At the LDA level, SnVSSe3 (space group #156) (lattice fixed to that of VPtSSe3) shows a net magnetization of 0.20 μ_B/atom. At the PBE+U level, VLiC2O6 (space group #148) shows a net magnetization of 0.20 μ_B/atom. According to PBE, Fe4Ni (space group R-3m) has a net magnetization of 2.22 μ_B/atom. Measurements on Fe0.8Ni0.2 (alloy) find a saturation moment per atom of 2.22 μB. According to PBEsol, CsCl-type FeV has a net magnetization of 0.39 μ_B/atom. Experiment gives it a net moment of 0.41 μB/atom (roughly). At the r²SCAN level, TiSi2 (space group #225) shows a net magnetization of 0.24 μ_B/atom. At the HSEsol level, spherocobaltite (CoCO3) shows a net magnetization of 0.00 μ_B/atom. According to LAK, TiBiFe2O6 (space group R3) (-2.4% uniaxial strain along [0001]) has a net magnetization of 0.01 μ_B/atom. At the r²SCAN level, Li2FeSiO4 (space group Pmn21) shows a net magnetization of 0.50 μ_B/atom. According to WC, MnCdTe2 (space group #164) has a net magnetization of 1.17 μ_B/atom. At the SCAN level, MoFeSn (space group P63/mmc) (-1% biaxial strain in the (0001) plane) shows a net magnetization of 0.00 μ_B/atom. According to r²SCAN, antiperovskite GaNi3N (lattice fixed to that of Mn3GaN) has a net magnetization of 0.00 μ_B/atom. At the r²SCAN level, Co2K7RbO6 (space group #12) shows a net magnetization of 0.38 μ_B/atom. According to PBEsol, CoTi (space group #221) (biaxial ε∥ = -3%, (001) plane) (remark: not the ground state; doubtful) has a net magnetization of 0.21 μ_B/atom. According to r²SCAN, NiAs-type CrTe (remark: not the ground state) has a net magnetization of 0.00 μ_B/atom. Experimentally, it has a saturation moment per atom of 1.25 μB. According to r2SCAN+rVV10, WTiCo2O8 (space group #38) (remark: not the ground state) has a net magnetization of 0.67 μ_B/atom. According to r²SCAN, CrMnSnO6 (space group P42nm) has a net magnetization of 0.56 μ_B/atom.